DFT results

[SG4] delafossite AgAlO2 in R-3m, +4.5% shear strain between [0001] and [11-20] (remark: without LO-TO splitting): top zone-centre optical mode = 691 1/cm; vs lab value: unstrained AgAlO2 (3-layer polytype, R-3m): highest zone-centre phonon = 711 cm⁻¹ (powder, Raman)
[r2SCAN+D3(BJ)] tetragonal GaLiO₂ in No. 122 (remark: doubtful: it includes the strain energy of another functional's geometry): enthalpy of formation = -2.2 eV atom⁻¹
[TM] tetragonal Co₂BaSb₂ in No. 139: mean atomic volume = 22 Å³/atom
[r2SCAN+SOC] tetragonal Zn₂InPdBa in No. 107, on the lattice of BaPdInSn2: near-Fermi-level density of states (DOS, window half-width ≈ 0.2 eV) = 0.645 states/eV per atom
[DFT-PBEsol] VInO2 in R-3m: B_0 = 105 GPa
[DFT-HSE06] monoclinic BaC₂ in No. 15: calculated band-gap energy = 3.3 eV
[DFT-PBEsol] tetragonal CdPb₄S₅ in No. 79: B_0 = 57 GPa
[DFT-HSE06] tetragonal AlGa₂InAs₄ in No. 111: calculated band-gap energy = 1.4 eV
[PET-OMat-S (machine-learned potential)] Ca4Pd4LiZn in C2/m: B_0 = 51 GPa
[DFT-r2SCAN] monoclinic PtSrP₂ in No. 10: softest optical mode frequency at q = 0 (negative if unstable) = 90.67 1/cm
[DFT-HSE06] tetragonal MnNb₂ in No. 140: mean atomic volume = 17 Å³/atom
[DFT-HSE06] chalcopyrite BeSiN₂, +2% biaxial strain in the (110) plane: calculated band-gap energy = 4.9 eV